Computed values

When L12 TaIr3 (Pm-3m) is calculated with GGA-PBEsol, the volume is 14.7 Å³/atom. Measurements on it find a volume of 14.70 Å³/atom (diffraction).